First-principles data

Q: What does r2SCAN+D3(BJ) give for a neutral P-on-Ga antisite (site 7 of 8) in Ga4PAs3 (P3m1) (48-atom cell)?
A: The calculated largest gap near EF is 0.284 eV and the calculated occupied-unoccupied gap is 0.139 eV.
When Ga4PAs3 (alloy, F-43m) is measured, the band gap is 1.72 eV (film, photoluminescence).

Task: estimate the hybrid DFT (HSE06) result for a neutral Ca-on-Sr antisite (site 1 of 2) in Sr2CaPbS4 (P2/m) (32-atom cell).
Answer: calculated largest gap near EF 3.141 eV and calculated occupied-unoccupied gap 3.141 eV

Q: What does r2SCAN+D3(BJ)-ATM give for a sodium-on-aluminum substitution in calcium titanate-type Al2MgO4 (8.33% Na-doped)?
A: The calculated largest gap near EF is 5.719 eV and the calculated occupied-unoccupied gap is 0.017 eV.

Q: What does DD-r2SCANH give for a hydrogen-on-oxygen substitution (2-fold site) in CaBa3Ge2O8 (P-3m1) (substitution level 1/16)?
A: The calculated largest gap near EF is 3.900 eV, the calculated occupied-unoccupied gap is 2.907 eV, the total spin magnetic moment of the cell is 1 μ_B and the highest spin magnetic moment among all atomic sites is 0.250 μ_B.

Q: What does hybrid DFT (HSE06) give for Y substituting for Sc (site 1 of 2) in Sc2Se3 (C2/c) (1 in 12)?
A: The calculated largest gap near EF is 1.482 eV and the calculated occupied-unoccupied gap is 1.482 eV.
Measurements on undoped Sc2Se3 (Fddd) find a band gap of 2.13 eV.

Task: estimate the HISS result for a neutral O interstitial in SiP2O7 (P21/c) (40-atom cell).
Answer: calculated largest gap near EF 8.446 eV and calculated occupied-unoccupied gap 8.446 eV

Q: What does DFT (r2SCAN) give for an iron-on-beryllium substitution in β-BeO (substitution level 1/16)?
A: The calculated largest gap near EF is 1.678 eV and the calculated occupied-unoccupied gap is 1.355 eV.
As measured, undoped BeO (P63mc) has a band gap of 10.6 eV.

Task: estimate the CAM-B3LYP result for AgKCsSb (P2_1/m).
Answer: calculated largest gap near EF 4.064 eV and calculated occupied-unoccupied gap 4.064 eV

Q: What does r2SCAN+rVV10 give for a boron-on-aluminum substitution (site 3 of 4) in Al4In3P6As (Cm) (substitution level 1/12)?
A: The calculated largest gap near EF is 1.639 eV and the calculated occupied-unoccupied gap is 1.639 eV.

Task: estimate the hybrid DFT (HSE06) result for CoSO4 (Pnma) (remark: not the ground state).
Answer: calculated largest gap near EF 4.807 eV, calculated occupied-unoccupied gap 4.807 eV and highest spin magnetic moment among all atomic sites 2.698 μ_B
Experimentally, it has an ordered moment of 3.84 μB (β, for Co, 4.2 K, neutron diffraction).

Task: estimate the hybrid DFT (HSE06) result for P substituting for O in calcite CaCO3 (R-3c) (1 in 24).
Answer: calculated largest gap near EF 2.550 eV, calculated occupied-unoccupied gap 2.260 eV, total spin magnetic moment of the cell 1 μ_B and highest spin magnetic moment among all atomic sites 0.235 μ_B

Q: What does rev-vdW-DF2 give for a neutral selenium-site vacancy in Pb5SSe2Te2 (C2/m) (cell size N_atoms = 30)?
A: The calculated largest gap near EF is 0.428 eV and the calculated occupied-unoccupied gap is 0.428 eV.

Task: estimate the r2SCAN+D3(BJ)-ATM result for a neutral cesium-site vacancy in InHg2CsTe4 (I222) (cell size N_atoms = 32).
Answer: calculated largest gap near EF 1.644 eV and calculated occupied-unoccupied gap 0.000 eV

Q: What does CAM-B3LYP give for a neutral Te vacancy (next to 2 Cd and 2 Zn) in CdZn3Te4 (Pmm2) (32-atom cell)?
A: The calculated largest gap near EF is 4.826 eV and the calculated occupied-unoccupied gap is 4.826 eV.

Task: estimate the hybrid DFT (HSE06) result for Ga2S2Te (I4_1md).
Answer: calculated largest gap near EF 3.064 eV and calculated occupied-unoccupied gap 3.064 eV

Q: What does hybrid DFT (HSE06) give for a selenium-on-chlorine substitution in HfCs2F4Cl2 (C2/m) (substitution level 1/8)?
A: The calculated largest gap near EF is 3.540 eV, the calculated occupied-unoccupied gap is 1.741 eV, the total spin magnetic moment of the cell is 1 μ_B and the highest spin magnetic moment among all atomic sites is 0.680 μ_B.